Calculated properties

EAM (force field) gives MoAu3 in Pmmn a volume of 17.3 Å³/atom.

MACE-MPA-0 (machine-learned potential) gives RbPtO6I in P312 a volume of 17.2 Å³/atom.

vdW-DF-C09 gives BaSb2O6 in P4/mmm (+1% (001) biaxial strain) a volume of 15.2 Å³/atom. Measurements on unstrained BaSb2O6 (P-31m) find a volume of 15.59 Å³/atom (294 K, diffraction).

r2SCAN+rVV10 gives RuPd2NiGe2 in P-4m2 a volume of 14.2 Å³/atom.

DFT (PBEsol) gives AlBN2 in Pmc2_1 (-1.2% (100) biaxial strain) a volume of 7.9 Å³/atom.

r2SCAN meta-GGA gives PbTiO3 in C2/m a volume of 14.0 Å³/atom. Experimentally, PbTiO3 (P4mm) has a volume of 12.68 Å³/atom (298 K, diffraction).

DFT (PBEsol) gives ilmenite-type MnNiO3 in R-3 (-1% (0001) biaxial strain) a volume of 8.9 Å³/atom.

BLYP gives Rh2In2Sn in P-3m1 (+1.5% (0001) biaxial strain) a volume of 21.8 Å³/atom.

r2SCAN meta-GGA gives AgTaW2Mo4 in P4/mmm a volume of 16.1 Å³/atom.

r2SCAN meta-GGA predicts that ZnTl2SnAs4 in I-42m has a volume of 27.9 Å³/atom.

SG4 gives Sr3CaRh6Zn2 in R3m a volume of 18.3 Å³/atom.

PET-OMat-S (machine-learned potential) predicts that CsI in P63/mmc has a volume of 60.7 Å³/atom. Experiment gives CsI (Pm-3m) a volume of 47.62 Å³/atom (diffraction).

HSEsol gives CsCl-type CoSi in Pm-3m a volume of 10.3 Å³/atom.

HSE06 hybrid DFT predicts that HfSi2GeSe8 in Cmm2 has a volume of 22.9 Å³/atom.

DFT (PBEsol) gives SrAl4 in I4/mmm a volume of 21.4 Å³/atom.

DFT (PBEsol) gives Ba3Mg2As4 in C2/m (pressurized to 6 GPa) a volume of 25.7 Å³/atom.